First-principles data

[WC] Ga2AlBN2As2 [P3m1]: formation energy = -0.33 eV per atom
[SevenNet-l3i5 (machine-learned potential)] SnSi2C3 [P3m1]: elastic constant C44 = 68.53 GPa
[PBE+rVV10L] TaZrTiS6, 2D sheet: formation energy = -1.29 eV per atom
[r²SCAN] RuIn3 [P4_2/mnm]: formation energy = -0.24 eV per atom
[GGA-PBEsol] Na6CSe [P-6m2]: volume = 22.4 Å³ per atom
[GGA-PBE] MnBr2, sheet, +0.5% biaxial strain in its plane: ionization energy = 6.05 eV
[GGA-PBE] ordered Ge0.5Si0.5O2 [C222_1], uniaxial [001] strain of +2%: volume = 15.6 Å³ per atom
[GGA-PBE] ordered Ge0.25Si0.75O2 [C2/m], +2% equibiaxial strain in (100), other strain components zero: electron effective mass = 0.39 electron masses
[GGA-PBE] TaVO5 [Pmn2_1], (100) biaxial strain, ε = -3%: volume = 12.8 Å³ per atom; vs observed: unstrained TaVO5 (Pnma): volume 16.19 Å³/atom (diffraction)
[PBE+D3(BJ)] WZrS3Se [P3m1] (remark: doubtful): density of states within about 0.2 eV of the Fermi level = 0.236 states/eV per atom
[GGA-PBEsol] ordered Hf0.25Ti0.75Si [Pm], uniaxial [001] strain of -1.2%: lattice constant a = 5.045 Å, lattice constant b = 3.670 Å, lattice constant c = 6.488 Å, density = 6.005 g/cm³, mean distance to the nearest neighbour = 2.492 Å, shortest distance from Si to its first shell of neighbours = 2.398 Å
[GGA-PBEsol] In2GaP3 [Imm2]: calculated smallest direct gap = 0.802 eV
[GGA-PBE] MnZn3 [P6_3/mmc]: density of states within about 0.2 eV of the Fermi level = 0.431 states/eV per atom, spin polarisation near the Fermi level = -23.18 %, largest spin moment on one atom = 3.246 μB; vs observed: MnZn3 (α): ordered moment 2.5 μB (for Mn, neutron diffraction)
[r²SCAN] epsilon-Ti2N [P42/mnm]: elastic constant C33 = 465.0 GPa, elastic constant C44 = 153.2 GPa, Poisson's ratio (Hill average) = 0.263, longitudinal speed of sound in a polycrystal = 8.752 km/s, transverse speed of sound in a polycrystal = 4.961 km/s, elastic Debye temperature = 712.0 K
[LDA] ordered Al0.5In0.5N [R-3m], uniaxial [0001] strain of +1.5%: mean transverse strain = -0.251 %
[GGA-PBE] PbLi2Sn [Fm-3m], shear strain of +3% between the [110] and [001] directions (remark: without LO-TO splitting): highest zone-center phonon = 274 cm⁻¹
[r²SCAN+rVV10] LaGaBi2O6 [R3]: electron effective mass = 2.00 electron masses
[GLLB-SC] Sc2SeTe2, 2D sheet, -2.4% in-plane uniaxial strain perpendicular to the shortest lattice vector (remark: doubtful): electron effective mass = 0.45 electron masses
[GGA-PBEsol] TaVN2 [P4/mmm], under 2.5 GPa: volume = 9.6 Å³ per atom
[GGA-PBEsol] ordered ZrSi0.5Ge0.5 [Pmn2_1], (001) biaxial strain, ε = -3%: volume = 17.0 Å³ per atom
[GGA-PBE] LuTaP2Cl2 [R-3m], under 6 GPa: calculated band gap = 0.00 eV
[GGA-PBE] TmNi4B [P6/mmm]: formation energy = -0.51 eV per atom
[HSE] CrBr3, sheet, +1.5% biaxial strain in its plane: ionization energy = 7.65 eV
[CHGNet 0.3.0 (machine-learned potential)] Cd5ZnS6 [P3m1], (0001) biaxial strain, ε = -0.5%: energy relative to the unstrained cell = 0.261 meV/atom, mean in-plane stress, positive in tension = -0.306 GPa
[GGA-PBEsol] Pd2GeSi [P21], +3% biaxial strain in the (100) plane: density of states within about 0.2 eV of the Fermi level = 0.290 states/eV per atom, mean in-plane stress, positive in tension = 4.405 GPa
[r²SCAN+D3(BJ)] Ag2Mg2CO [R3m], +1.6% biaxial strain in the (0001) plane: density of states within about 0.2 eV of the Fermi level = 0.329 states/eV per atom
[optB88-vdW] As3GaN4 [P3m1]: formation energy = 0.33 eV per atom
[MACE-MPA-0 (machine-learned potential)] Pb3CdS2Te2 [P4/mmm]: lowest optical phonon at the zone centre (negative if imaginary) = -95.94 cm⁻¹
[r²SCAN] HfSnSi2O8 [I-4m2]: calculated smallest direct gap = 3.564 eV
[r²SCAN+D4] AcBr3 [P6_3/m]: static dielectric constant = 8.2
[GGA-PBE] In2AlGaO6 [R3], +2.4% biaxial strain in the (0001) plane: calculated smallest direct gap = 1.771 eV
[GGA-PBEsol] ordered RbCl0.6Br0.4 [Immm], (001) biaxial strain, ε = +0.5%: lattice constant a = 4.717 Å, lattice constant b = 6.703 Å, lattice constant c = 23.47 Å, density = 3.104 g/cm³, mean distance to the nearest neighbour = 3.291 Å, shortest distance from Rb to its first shell of neighbours = 3.263 Å